HSE06 gives RbLi2YCl6 (space group R-3) a lattice constant a of 6.595 Å, a lattice constant c of 23.62 Å, a density of 2.245 g/cm³, a mean distance to the nearest neighbour of 2.625 Å, a shortest distance from Cl to its first shell of neighbours of 2.536 Å and a longest distance from Cl to its first shell of neighbours of 2.693 Å.

r²SCAN+D3(BJ) gives MgZnGa6 (space group P4/mmm) (remark: doubtful: it includes the strain energy of another functional's geometry) an energy of formation of 0.04 eV/atom.

mBEEF gives CaZn3Ge (space group I4mm) a density of states within about 0.2 eV of the Fermi level of 0.268 states/eV per atom.

MGGAC predicts that Li2LuYSe4 (space group P2/m) (on the lattice of Li2LaYSe4) has a calculated band gap of 2.58 eV.

PET-OMat-S (machine-learned potential) predicts that Ir4Ni (space group R-3m) ((0001)-plane biaxial strain: -3%) has a volume of 13.3 Å³/atom.

EV93 predicts that SrNbNO2 (space group I4cm) (+1% uniaxial strain along [110]) has a calculated smallest direct gap of 1.674 eV. In experiments on unstrained SrNbNO2 (alloy, I4/mcm), the band gap is 1.9 eV (optical absorption edge).

HISS predicts that CuAu-type copper indium disulfide ((001)-plane biaxial strain: -1%) has a calculated band gap of 1.85 eV. Experiment gives unstrained CuInS2 (chalcopyrite, I-42d) a band gap of 1.5 eV.

r²SCAN predicts that Sr4Zr3PbO12 (space group Im-3m) has a lowest optical phonon at the zone centre (negative if imaginary) of -172.7 cm⁻¹, a mean electronic relative permittivity of 4.265, a long-wavelength refractive index (mean over directions) of 2.065 and a birefringence (extraordinary less ordinary index) of 0.000.

HSE06 gives GePb2Te3 (space group P-3m1) a calculated smallest direct gap of 1.028 eV.

HSE06 gives Ca2YSe3 (space group C2/m) a volume of 25.0 Å³/atom.

mBJ gives Sn2PbSiO8 (space group C2/m) a hole mass (harmonic mean over directions) of 1.956 m_e.

PET-OMat-S (machine-learned potential) gives Sc2NiZnSi2 (space group Pmm2) a shear modulus (Hill average) of 70.81 GPa, a Young's modulus (Hill average) of 173.4 GPa, a Poisson's ratio (Hill average) of 0.224, a longitudinal speed of sound in a polycrystal of 6.512 km/s, a transverse speed of sound in a polycrystal of 3.882 km/s and an elastic Debye temperature of 508.6 K.